First-principles data

In experiments on ZrSiO4 (I41/amd), the volume is 10.94 Å³/atom (diffraction).
Task: estimate the PBE result for zirconium orthosilicate (space group I-4m2, no. 119).
Answer: volume 11.7 Å³/atom

Task: estimate the SevenNet-l3i5 (machine-learned potential) result for GaScInN3 (space group P3m1, no. 156).
Answer: volume 11.6 Å³/atom

Task: estimate the PBEsol result for ScInGaAlO6 (space group R3) (-1.5% biaxial strain in the (0001) plane).
Answer: volume 10.4 Å³/atom

Task: estimate the PBEsol result for Pr2MnTiO6 (space group Fm-3m, no. 225) (remark: not the ground state).
Answer: volume 11.1 Å³/atom

Q: What does PET-OMat-S (machine-learned potential) give for TiSi3O8 (space group C222, no. 21)?
A: The volume is 9.5 Å³/atom.

Q: What does PBE give for SiGa (space group I-4m2, no. 119)?
A: The volume is 17.2 Å³/atom.

Q: What does LDA give for vacancy-ordered double perovskite cesium tin(IV) bromide (space group Fm-3m, no. 225)?
A: The volume is 31.9 Å³/atom.

Task: estimate the PBE result for In2Ga2N3As (space group Pm, no. 6) (+1.5% [100] uniaxial strain).
Answer: volume 16.6 Å³/atom

Experimentally, NaBr (Fm-3m) has a volume of 26.64 Å³/atom (diffraction).
Task: estimate the r2SCAN result for sodium bromide (space group Cmcm, no. 63).
Answer: volume 28.0 Å³/atom

In the lab, CuCrO2 (R-3m) shows a volume of 10.91 Å³/atom (diffraction).
Task: estimate the PBEsol result for CuCrO2 (space group C2/m).
Answer: volume 10.5 Å³/atom

Q: What does r2SCAN give for PbSi5C6 (space group P3m1)?
A: The volume is 11.5 Å³/atom.

Q: What does PBE give for FeNiCdZn (space group Pmm2, no. 25) (+2.4% isotropic strain within the (001) plane)?
A: The volume is 14.7 Å³/atom.

As measured, Cs2NaYBr6 (Fm-3m) has a volume of 36.12 Å³/atom (diffraction).
Q: What does PBE give for elpasolite Cs2NaYBr6?
A: The volume is 38.0 Å³/atom.

Task: estimate the PBE+D3(BJ) result for Hg2ZnSe3 (space group C2).
Answer: volume 24.3 Å³/atom

Task: estimate the SevenNet-l3i5 (machine-learned potential) result for Y2Sc2GaN5 (space group R3m, no. 160) (-1% isotropic strain within the (0001) plane).
Answer: volume 12.3 Å³/atom

Task: estimate the MACE-MPA-0 (machine-learned potential) result for GeSiCSn (space group P3m1, no. 156).
Answer: volume 18.8 Å³/atom

Q: What does revPBE give for IrCu2Al3 (space group Fmm2, no. 42) (under 6 GPa pressure)?
A: The volume is 13.7 Å³/atom.

As measured, YTl3 (Pm-3m) has a volume of 25.71 Å³/atom (diffraction).
Q: What does PBEsol give for AuCu3-type YTl3 (space group Pm-3m, no. 221)?
A: The volume is 25.3 Å³/atom.

Q: What does SevenNet-0 (machine-learned potential) give for NiRhAl2 (space group P4/mmm)?
A: The volume is 13.0 Å³/atom.

In experiments on LaOCl (P4/nmm), the volume is 19.46 Å³/atom (diffraction).
Q: What does CHGNet 0.3.0+D3(BJ) (machine-learned potential) give for PbFCl-type lanthanum oxychloride?
A: The volume is 19.2 Å³/atom.

Task: estimate the PBEsol result for SnOSe (space group Cm, no. 8).
Answer: volume 20.3 Å³/atom

In experiments on CsO4Cl (F-43m), the volume is 21.01 Å³/atom (diffraction).
Q: What does PBE give for cubic CsO4Cl (space group F-43m)?
A: The volume is 22.0 Å³/atom.

Experiment gives TaC (Fm-3m) a volume of 11.04 Å³/atom (diffraction).
Task: estimate the SevenNet-0 (machine-learned potential) result for WC-type tantalum monocarbide.
Answer: volume 11.6 Å³/atom

Task: estimate the r2SCAN result for La2FeAlO6 (space group Fm-3m) (at 7.5 GPa).
Answer: volume 11.1 Å³/atom